Calculated properties

Compound, Symmetry, Case, Theory, Remark, Result, experimental value
tetragonal BaFeLa2S5, I4/mcm, spins alternating (101) planes, PBEsol, -, highest spin magnetic moment among all atomic sites 2.925 μB; energy difference E − E(FM start) 158.5 meV per Fe atom, -
triclinic CrRbSe4Sn, P1, P1 order with 56% unlike pairs, HSE06, -, highest spin magnetic moment among all atomic sites 3.176 μB, -
monoclinic IrMn2O4, P2/m, -, v2-sregTM, -, highest spin magnetic moment among all atomic sites 4.398 μB, -
tetragonal MnPb4Se2Te3, I4mm, -1.2% biaxial strain in the (001) plane, PBEsol, not the ground state, highest spin magnetic moment among all atomic sites 4.364 μB; total energy per atom referenced to zero strain 3.407 meV/atom; mean biaxial stress (tension positive) -1.569 GPa, -
copper(II) molybdate-III, P-1, +1% biaxial strain in the (001) plane, r²SCAN, -, highest spin magnetic moment among all atomic sites 0.667 μB; total energy per atom referenced to zero strain 1.186 meV/atom; mean biaxial stress (tension positive) 1.868 GPa, -
monoclinic molybdenum tetrabromide, C2/m, -, r²SCAN+rVV10, -, highest spin magnetic moment among all atomic sites 0.826 μB, -
monoclinic CrI6Mn2, C2/m, -, r²SCAN+rVV10, -, highest spin magnetic moment among all atomic sites 4.480 μB, -
pyrochlore O7V2Y2, -, at 3 GPa, HSE06, -, highest spin magnetic moment among all atomic sites 1.001 μB, -
orthorhombic lanthanum vanadite, Imma, -, HSE06, -, highest spin magnetic moment among all atomic sites 1.589 μB, "LaVO3 (Pnma): ordered moment 1.3 μB (for V, roughly, by neutron scattering)"
monoclinic Li2O3U, C2/m, -, HSE12, -, highest spin magnetic moment among all atomic sites 1.619 μB, -
cubic B7BrMn3O13, F-43c, spins 120° order, LDA, -, highest spin magnetic moment among all atomic sites 4.566 μB; E − E(FM start) -3.059 meV per Mn atom, -
cubic I6K2Ru, Fm-3m, -, r²SCAN, -, highest spin magnetic moment among all atomic sites 1.431 μB, -
rhombohedral manganese sesquioxide, R-3, "-3% biaxial strain in the (0001) plane, other dimensions held", SCAN+rVV10, -, highest spin magnetic moment among all atomic sites 4.636 μB, "unstrained Mn2O3 (Pbca): ordered moment 3.5 μB (for Mn, 2 K, neutron powder diffraction)"
NiGa2O4, Imma, -, r²SCAN, -, highest spin magnetic moment among all atomic sites 1.648 μB; median optical excitation energy 9.685 eV, -
cubic Cl3FeRb, Pm-3m, -, PBEsol+SOC, -, highest spin magnetic moment among all atomic sites 3.298 μB; highest atom-resolved orbital moment m_L in absolute value 0.248 μB, "Cl3FeRb (P63/mmc): ordered moment 2 μB (for Fe, 1.6 K, neutron powder diffraction)"
KVSe2O8, C2/m, -, PBEsol, -, highest spin magnetic moment among all atomic sites 1.707 μB, -